Calculated properties

[r2SCAN] ordered In₀.₂₅Al₀.₇₅P₀.₅As₀.₅ (#160), pressure: 4 GPa: electron effective mass = 0.33 m0
[r2SCAN] Pb2MnNbO6 (P21/m): max. atomic spin moment ms = 3.760 μ_B
[PBEsol] ZrVC2 (R-3m), on the lattice of ZrTaC2: mean nearest-neighbour distance = 2.239 Å, mean V-site bond distance (CN = 6) = 2.200 Å
[LDA] ordered Sn₀.₅Ge₀.₅S₀.₅Se₀.₅, two-dimensional crystal (remark: doubtful): EA = 3.99 eV
[PBE] ordered PbHf₀.₅Ti₀.₅O₃ (#160): calculated bandgap = 2.61 eV
[GLLB-SC] ScCu₂InO₄ (#164), [11̄00] axis strained uniaxially by +2%: calculated minimum direct band gap = 2.502 eV
[LDA] PdIr₂Si₃ (#99): V/N = 13.6 Å3/atom
[PBE+D3(BJ)] indium oxybromide (InOBr) (#59): calculated minimum direct band gap = 2.187 eV
[LDA] bcc Fe (Im-3m): V/N = 10.4 Å3/atom [experiment: volume = 11.78 Å³/atom (diffraction)]
[PBEsol] Ni₃Sn₂Sb₂ (#12): V/N = 17.8 Å3/atom
[PBE] HfTaAlC (#164), ordering with P3̄m1 symmetry, 17% of pairs unlike: formation energy = -0.65 eV atom⁻¹
[PBE0@PBE] zirconium tetrachloride (ZrCl₄) (#13), [010] axis strained by -4.5%, remaining dimensions unchanged: calculated minimum direct band gap = 5.789 eV